Computed values

LaThB2C2 (No. 11)
functional: r²SCAN
formation energy per atom: -0.5 eV per atom

LiZnAlF6 (No. 65)
functional: r²SCAN
formation energy per atom: -3.3 eV per atom

Rb2Pd2Pt (C2/m)
functional: r²SCAN
formation energy per atom: 0.0 eV per atom

GaVO4 (gallium vanadate) (No. 63)
functional: r2SCAN+rVV10
formation energy per atom: -2.4 eV per atom

Cs2PdBr4 (P4/mmm)
functional: r2SCAN+rVV10
formation energy per atom: -1.4 eV per atom

KNi2MnO6 (No. 148)
functional: r2SCAN+U
formation energy per atom: -1.4 eV per atom

BaRh2B2 (No. 139)
functional: r²SCAN
formation energy per atom: -0.6 eV per atom

K4NaAlO4 (No. 82)
functional: GGA-PBE
formation energy per atom: -1.7 eV per atom

LaLuAl2O6 (No. 146)
functional: r²SCAN
formation energy per atom: -3.6 eV per atom

Li2Ir (No. 191)
functional: GGA-PBE
formation energy per atom: -0.2 eV per atom

Ni3Ga4 (P4/mmm)
functional: GGA-PBE
formation energy per atom: -0.3 eV per atom

La2PtGe (No. 166)
functional: r²SCAN
formation energy per atom: -1.0 eV per atom

TlHf3S6 (No. 189)
functional: r²SCAN
formation energy per atom: -1.6 eV per atom

LiScGeO4 (No. 62)
functional: r²SCAN
formation energy per atom: -2.7 eV per atom

Pd6P (No. 123)
functional: r²SCAN
formation energy per atom: -0.3 eV per atom

CaMgSi (calcium magnesium silicide) (No. 62)
functional: r²SCAN
formation energy per atom: -0.5 eV per atom

K3MnCrO8 (No. 160)
functional: r2SCAN+U
formation energy per atom: -1.8 eV per atom

La2NiIr (No. 225)
functional: r²SCAN
formation energy per atom: -0.5 eV per atom

LaGa2 (No. 141)
functional: r²SCAN
formation energy per atom: -0.8 eV per atom
measured: LaGa2 (P6/mmm): formation enthalpy -207 kJ/mol (298.15 K, liquid gallium solution calorimetry)

Li2BaCaH6 (No. 8)
functional: r²SCAN
formation energy per atom: -0.6 eV per atom

SrSnAs2 (No. 140)
functional: r2SCAN+rVV10
formation energy per atom: -0.7 eV per atom

LaCuSe2 (No. 156)
functional: r²SCAN
formation energy per atom: -1.4 eV per atom

Sc3RuOs2P3 (No. 38)
functional: r²SCAN
formation energy per atom: -1.2 eV per atom

scrutinyite-type tin dioxide
functional: r²SCAN
formation energy per atom: -1.9 eV per atom
measured: SnO2 (rutile, P42/mnm): formation enthalpy -138.8 kcal/mol

Pt13Cu2Zn5 (No. 10)
functional: r²SCAN
formation energy per atom: -0.4 eV per atom

rhombohedral ZnIn2S4 (R3m)
functional: r2SCAN+rVV10
formation energy per atom: -0.8 eV per atom

EuCd2As2 (No. 164)
functional: r2SCAN+rVV10
formation energy per atom: -0.8 eV per atom

Bi2UO6 (bismuth uranate) (No. 164)
functional: r²SCAN
formation energy per atom: -2.2 eV per atom

Na3B2H6(BH4) (No. 6)
functional: r²SCAN
formation energy per atom: -0.3 eV per atom

Cs2NaBiCl6 (cesium sodium bismuth chloride) (No. 164)
functional: r2SCAN+rVV10
formation energy per atom: -1.9 eV per atom

Sr3YGaO6 (No. 167)
functional: r²SCAN
formation energy per atom: -3.0 eV per atom

Ni2ZnGe (No. 4)
functional: r²SCAN
formation energy per atom: -0.2 eV per atom